When cobalt(II) oxide [F4̄3m] (AFM ↑↑↓↓) is calculated with rVV10, the net magnetization is 0.0 μB per atom.

When AlB2-type manganese diboride [P6/mmm] is calculated with HISS, the net magnetization is 0.0 μB per atom. When it is measured, the saturation moment per atom is 0.0633 μB (AlB2 type).

We ran HSE06 on NpSi₃ [P4/mmm] (+0.8% isotropic strain within the (001) plane) and found that its net magnetization is 0.0 μB per atom.

We ran HISS on Y₃MnAl₃SiGe [P6̄] (in the ferromagnetic phase) and found that its net magnetization is 0.4 μB per atom.

We ran MS0 on YFeSn [P4/nmm] (cell parameters taken from YFeGe) (remark: doubtful: the cells may be in different spin or electronic states, so their differences needn't come from the stated change) and found that its net magnetization is 0.8 μB per atom.

When Ta₄Fe₃ [P6/mmm] is calculated with r2SCAN, the net magnetization is 0.7 μB per atom.

We ran PBEsol on RuCu3Ni5 [I-4m2] and found that its net magnetization is 0.4 μB per atom.

When Cu₂FeAlO₄ [P3̄m1] (+2% isotropic strain within the (101̄0) plane) is calculated with r2SCAN, the net magnetization is 0.6 μB per atom.

When VCu₃ [Pm3̄m] is calculated with SOGGA, the net magnetization is 0.7 μB per atom.

We ran LDA (VWN) on Pu₂Pt₂Pb [P4/mbm] and found that its net magnetization is 2.0 μB per atom.

When CrAg3Te4 [Ima2] is calculated with PBEsol, the net magnetization is 0.3 μB per atom.

When MnCo₇ [Fm3̄m] (+1% isotropic strain within the (110) plane) is calculated with r2SCAN, the net magnetization is 1.9 μB per atom.

We ran optPBE-vdW on Co2Cu5 [R-3m] and found that its net magnetization is 0.5 μB per atom.

We ran PBEsol+U on HoFe₃Au₂ [P6/mmm] (cell parameters taken from HoFe₃Cu₂) and found that its net magnetization is 1.6 μB per atom.

We ran LDA on CrMnAs₂ [Pmn2₁] and found that its net magnetization is 0.7 μB per atom.

When CoPtAgAl₃ [I4/mmm] is calculated with PBEsol, the net magnetization is 0.1 μB per atom.

When plutonium [P6₃/m] is calculated with LDA (remark: doubtful), the net magnetization is 2.0 μB per atom.

We ran HSE06 on Ti₄CrN₄ [I4/m] (+3.6% isotropic strain within the (001) plane) and found that its net magnetization is 0.3 μB per atom.

We ran HSE06 on H₄MnO₂Cl₂ [C2/m] (uniaxial strain ∥ [001]: +3%) (remark: not the ground state) and found that its net magnetization is 0.6 μB per atom.

We ran PBEsol+SOC on NiCo [Pm-3m] and found that its net magnetization is 1.1 μB per atom. Measurements on Co0.5Ni0.5 (alloy, Fm-3m) find a saturation moment per atom of 1.14 μB.

When Ti4IrCo [P4/mmm] (+3.6% shear strain between [100] and [001]) is calculated with vdW-DF, the net magnetization is 0.0 μB per atom.

When MoSnS2Te2 [P-3m1] (on the lattice of ZrSnS2Te2) is calculated with LDA, the net magnetization is 0.3 μB per atom.

We ran PBEsol on Sr₂Cr₃O₅ [Cmmm] and found that its net magnetization is 1.0 μB per atom.

When K2MnCl4Br2 [I4/mmm] (-1.2% uniaxial strain along [001]) is calculated with HSE06, the net magnetization is 0.3 μB per atom.

We ran rev-vdW-DF2 on Ru4FeAl3 [P4/mmm] and found that its net magnetization is 0.0 μB per atom.

We ran HSE06 on cubic perovskite BaFeO₃ (uniaxial strain ∥ [001]: +1.2%) and found that its net magnetization is 0.8 μB per atom. When unstrained BaFeO3 (cubic perovskite, Pm-3m) is measured, the saturation moment per atom is 0.7 μB (powder, in a saturating field, magnetisation).

We ran PBEsol on EuMg₅Ga₂ [Immm] and found that its net magnetization is 0.9 μB per atom.

When Mn₂GeSn [P4/mmm] is calculated with HSE06 (remark: not the ground state), the net magnetization is 1.6 μB per atom.

When VAl₂Fe [I4/mmm] is calculated with PBEsol, the net magnetization is 0.8 μB per atom.

We ran HSE06 on diiron silicide [P3̄m1] (+1.6% [0001] uniaxial strain, lateral dimensions fixed) and found that its net magnetization is 1.5 μB per atom.

When BaCoO₂H [P4/mmm] is calculated with AM05, the net magnetization is 0.4 μB per atom.

We ran MS-PBEl on L12-ordered CoPt₃ and found that its net magnetization is 0.8 μB per atom. When it is measured, the saturation moment per atom is 0.61 μB.